Q: What does DFT-HSE06 give for Al1 O11 Sr2 Ta3 (R3̄c)?
A: The calculated band gap is 5.55 eV.

Q: What does DFT-r2SCAN give for H4 Mg1 Zr1 (R3m)?
A: The calculated band gap is 0.00 eV.

Q: What does DFT-r2SCAN give for BaLa3LuSi3O13 (P21)?
A: The calculated band gap is 5.03 eV.

Q: What does DFT-HSE06 give for tetradymite-type Bi₂TeSe₂?
A: The calculated band gap is 1.37 eV.
As measured, Bi2TeSe2 (alloy, R-3m) has a band gap of 0.25 eV (ARPES at 10-80 K).

Task: estimate the r²SCAN+rVV10 result for Hg1 Sn1 Te4 Zn1 (I4̄).
Answer: calculated band gap 0.80 eV

Q: What does DFT-r2SCAN give for IrAgPb2 (Fm-3m)?
A: The calculated band gap is 0.00 eV.

Task: estimate the DFT-r2SCAN result for (SF3)(BF4) (Pnma).
Answer: calculated band gap 6.01 eV

Task: estimate the DD-r²SCANH with spin-orbit coupling result for Bi1 F8 Rb2 Sb1 (P2₁).
Answer: calculated band gap 6.74 eV

Task: estimate the DFT-HSE06 result for Br5 Ca4 Sb1 (Cmmm).
Answer: calculated band gap 2.46 eV

Q: What does G0W0 with spin-orbit coupling give for LaBiO4 (Cmc21)?
A: The calculated band gap is 2.64 eV.

Task: estimate the DFT-r2SCAN result for As4 Mn8 Rb1 Te2 (I4/mmm).
Answer: calculated band gap 0.00 eV

Task: estimate the DFT-HSE06 result for Ge2 Ni1 O36 Sr18 Ti6 (Fmmm).
Answer: calculated band gap 2.17 eV